When Ba3HfSn2O9 in P-3m1, No. 164 is calculated with SevenNet-l3i5 (machine-learned potential), the volume is 14.7 Å³ per atom.

We ran DFT-r2SCAN on CrMnTe2 in Pmma (started as Pmc21) (remark: doubtful: it relaxed to a cell whose proportions differ from the given one's by over 8%) and found that its magnetic moment is 2.22 μB per atom.

When SnGe3O4 in Pm, No. 6 is calculated with DFT-PBE (remark: doubtful: it includes the strain energy of another functional's geometry), the formation energy is -1.14 eV per atom.

When AlBN2 in P3m1, No. 156 (biaxially strained by -3.6% in the (0001) plane, cell otherwise fixed) is calculated with SevenNet-l3i5 (machine-learned potential), the energy relative to the unstrained cell is 41.61 meV/atom and the mean in-plane stress, positive in tension is -23.76 GPa.

When Au2TaNbS6 in Pmc21 is calculated with MACE-MPA-0 (machine-learned potential) (remark: doubtful: it relaxed to a cell whose proportions differ from the given one's by over 8%), the formation energy is -0.57 eV per atom.

When Pt3Pd2Ni2 in R3m, No. 160 is calculated with DFT-r2SCAN, the density of states within about 0.2 eV of the Fermi level is 0.811 states/eV per atom, the spin polarisation near the Fermi level is -14.63 % and the largest spin moment on one atom is 1.103 μB.

When tetrataenite (FeNi) is calculated with CHGNet 0.3.0 (machine-learned potential), the volume is 11.2 Å³ per atom. In experiments on it, the volume is 11.49 Å³/atom (diffraction).

When Zr3HfO8 in P-4m2, No. 115 (biaxial ε∥ = +1.5%, (001) plane) is calculated with DFT-PBEsol, the strain normal to the (001) plane is -0.580 %.

We ran DFT-r2SCAN on TaSnS2 in P6_3/mmc, No. 194 (biaxial ε∥ = +1%, (0001) plane) and found that its theoretical band gap is 0.00 eV. In experiments on unstrained TaSnS2 (P63/mmc), the band gap is 0 eV (a metal, no gap).

When AgO4I in I-42m, No. 121 (biaxially strained by +2.4% in the (001) plane, cell otherwise fixed) is calculated with DFT-r2SCAN, the theoretical band gap is 0.43 eV. In experiments on unstrained AgO4I (I41/a), the band gap is 1.69 eV (direct).

When EuAgBi in P63/mmc is calculated with PET-OMat-S (machine-learned potential), the volume is 29.1 Å³ per atom. As measured, it has a volume of 27.94 Å³/atom (diffraction).

We ran rev-vdW-DF2 on In2ClI in Amm2, No. 38 (uniaxial strain ε = +0.75% along [010]) and found that its theoretical smallest direct gap is 1.247 eV.

When thortveitite-type cadmium pyrovanadate is calculated with PBE+U, the formation energy is -2.08 eV per atom.

When LiRu3S6 in P-3m1, No. 164 is calculated with PBE+D3(BJ), the density of states within about 0.2 eV of the Fermi level is 1.112 states/eV per atom, the spin polarisation near the Fermi level is -8.31 % and the largest spin moment on one atom is 0.370 μB.

We ran HSE06@PBE on GaTaO4 in P3121 and found that its theoretical smallest direct gap is 6.528 eV.

When a two-dimensional (2D) nanosheet of CaCdCl4 (-3% in-plane uniaxial strain perpendicular to the shortest lattice vector) is calculated with PET-OMat-S (machine-learned potential), the lowest optical phonon at the zone centre (negative if imaginary) is 52.24 cm⁻¹.

We ran DFT-PBE on Co2PtNi in P4/mmm, No. 123 and found that its density of states within about 0.2 eV of the Fermi level is 0.990 states/eV per atom, its mean Fermi velocity is 3.489 10⁵ m/s, its spin polarisation near the Fermi level is -63.67 % and its largest spin moment on one atom is 1.830 μB.

When AgBaF3 in Pm-3m, No. 221 is calculated with DFT-PBE, the formation energy is -2.38 eV per atom.

We ran DFT-r2SCAN on ZnIn2O4 in Pnma and found that its theoretical smallest direct gap is 1.230 eV.

We ran rVV10+SOC on Au2InGaO4 in C2/m, No. 12 (uniaxial strain ε = -3% along [001]) and found that its density of states within about 0.2 eV of the Fermi level is 0.138 states/eV per atom.

When ZrWN2 in P-6m2, No. 187 (pressure: 4 GPa) is calculated with DFT (LDA), the density of states within about 0.2 eV of the Fermi level is 0.211 states/eV per atom and the mean Fermi velocity is 2.878 10⁵ m/s.

We ran SevenNet-l3i5+D3(BJ) (machine-learned potential) on LiBiCl4 in C2/m, No. 12 and found that its shear modulus (Hill average) is 7.90 GPa, its Young's modulus (Hill average) is 19.92 GPa and its Poisson's ratio (Hill average) is 0.261.

When MgCd4Se5 in I-4m2, No. 119 (uniaxial strain ε = -1% along [110]) is calculated with PET-OMAD-S (machine-learned potential), the energy relative to the unstrained cell is 0.187 meV/atom and the uniaxial stress, positive in tension is -0.219 GPa.

When InVC2 in P6_3mc, No. 186 is calculated with DFT-PBEsol, the volume is 13.6 Å³ per atom.